Measurements on unstrained Pt (Fm-3m) find a volume of 15.09 Å³/atom (diffraction).
Task: estimate the LDA result for fcc platinum (+2.4% biaxial strain in the (111) plane).
Answer: cell volume per atom 15 Å³/atom

Task: estimate the GGA-PBEsol result for trigonal RuCo2Si6 (space group P-3m1, No. 164).
Answer: cell volume per atom 13 Å³/atom